Computed values

Task: estimate the DFT-LDA result for scandium gallium oxide (ScGaO₃) [P6₃/mmc, No. 194].
Answer: E_f -3.05 eV per atom

Task: estimate the DFT (PBEsol) result for a sheet of hafnium zirconium tantalum selenide (Hf₂ZrTaSe₈) (uniaxial strain εyy = -0.5%, y in-plane and ⊥ shortest lattice vector).
Answer: a 3.639 Å, lattice constant b 12.55 Å, average nearest-neighbour interatomic distance 2.620 Å, geometric thickness (center to center of the outermost atoms) 3.242 Å, smallest first-neighbour distance of tantalum 2.586 Å and longest Ta–neighbour distance in the first coordination sphere 2.601 Å

Task: estimate the MACE-MPA-0 (machine-learned potential) result for hafnium titanium oxide (HfTi₃O₈) [P2, No. 3].
Answer: E_f -3.30 eV per atom

Q: What does DFT (PBEsol) give for half-Heusler BiNiTm?
A: The magnetization M is 0.56 Bohr magnetons per atom.

Task: estimate the PBE+D3(BJ) result for NbPBr [P6̄m2, No. 187] (biaxial ε∥ = -1.5%, (0001) plane).
Answer: (0001) out-of-plane strain 0.804 %

Task: estimate the DFT-LDA result for MgZnSe2 [P3m1].
Answer: harmonic average of the effective mass of holes over crystal directions 0.357 mₑ, Voigt–Reuss–Hill shear modulus 18.33 GPa, Hill-averaged Young's modulus 49.81 GPa, elastic stiffness coefficient c11 84.97 GPa and elastic stiffness coefficient c12 48.34 GPa

Task: estimate the DFT (PBEsol) result for Nb₄AsP₃ [Pmm2, No. 25] (uniaxially strained by +1.5% along [010]) (remark: doubtful).
Answer: D(E) averaged from about 0.2 eV below to about 0.2 eV above EF 0.139 states/eV per atom

Q: What does DFT (PBEsol) give for TiZrSi₂O₈ [Pm, No. 6]?
A: The average volume per atom is 18.8 Å^3/atom.

Q: What does DFT (PBEsol) give for K3NaTe2O6 [P-3] (-3.6% biaxial strain in the (0001) plane)?
A: The harmonic average of the effective mass of holes over crystal directions is 2.146 mₑ, the strain energy per atom is 13.70 meV/atom and the direction-averaged in-plane stress σip (positive for tension) is -3.468 GPa.

Q: What does DFT (PBEsol) give for fluorite CdF₂ (remark: without LO-TO splitting)?
A: The highest Γ-point phonon frequency is 301 cm^-1.
When CdF2 (Fm-3m) is measured, the highest zone-centre phonon is 315 cm⁻¹ (300 K, Raman scattering).

Q: What does rev-vdW-DF2 give for ReSeTe [P6̄m2, No. 187]?
A: The a is 3.464 Å, the c-axis lattice parameter is 13.16 Å, the ρ_calc is 9.542 g/cm³ and the average nearest-neighbour interatomic distance is 2.621 Å.

Q: What does DFT (PBE) give for lanthanum ruthenium aluminum oxide (La₂RuAlO₆) [P4/mmm, No. 123]?
A: The magnetization M is 0.00 Bohr magnetons per atom.